Co1 Cu1 (space group #194), under uniaxial strain of -0.8% in the [1-100] direction | MEAM (force field) | energy relative to the unstrained cell: 0.464 meV/atom | uniaxial stress, positive in tension: -1.576 GPa
Ti3VC2N2 (space group R3m) | r2SCAN | density: 5.347 g/cm³ | mean distance to the nearest neighbour: 2.103 Å | lattice constant a: 3.005 Å | lattice constant c: 29.38 Å | mean distance from the Ti site to its 6 nearest neighbours: 2.132 Å
Co2Pd2SiGe (space group P-6m2) | PBE (remark: not the ground state) | density of states within about 0.2 eV of the Fermi level: 0.735 states/eV per atom | spin polarisation near the Fermi level: -36.95 % | largest spin moment on one atom: 1.193 μB
1T-HfS2, -1% equibiaxial strain in (0001) | PBE+D3(BJ) | strain normal to the (0001) plane: 0.378 %
O3 V1 Y1 (space group #74), under uniaxial strain of -2% in the [010] direction | PBEsol | density of states within about 0.2 eV of the Fermi level: 0.547 states/eV per atom | spin polarisation near the Fermi level: 97.47 % | largest spin moment on one atom: 1.754 μB | energy relative to the unstrained cell: 3.267 meV/atom | uniaxial stress, positive in tension: -4.508 GPa [measured: unstrained O3 V1 Y1 (low-temperature perovskite phase (below 75 K), Pnma): ordered moment = 1.72 μB (single crystal, for V, neutron diffraction magnetic refinement)]
K1 La1 O2 (space group #166) | GW (G₀W₀@PBE) | calculated smallest direct gap: 5.266 eV
δ-HfN | r²SCAN+rVV10 | density of states within about 0.4 eV of the Fermi level: 0.277 states/eV per atom
O2 Zr1 (space group #29) | GW (G₀W₀@PBE) | calculated band gap: 5.36 eV [measured: O2 Zr1 (P21/c): band gap = 5.5 eV]
As2 F1 Mg2 Mo1 (space group #187) | PBEsol | density of states within about 0.2 eV of the Fermi level: 0.298 states/eV per atom
C2 Ge1 Si1 (space group #160), +1% biaxial strain parallel to (11-20), zero out-of-plane strain | PBEsol | mean distance to the nearest neighbour: 1.917 Å | shortest distance from Ge to its first shell of neighbours: 1.957 Å | longest distance from Ge to its first shell of neighbours: 2.007 Å
Mg1 O6 Zn5 (space group #146) | MACE-MPA-0 (machine-learned potential) | lowest optical phonon at the zone centre (negative if imaginary): 98.54 cm⁻¹
C1 Si1 (space group #44) | PBE | calculated smallest direct gap: 1.618 eV [measured: C1 Si1 (3C, F-43m): smallest direct gap = 6.0 eV (298 K)]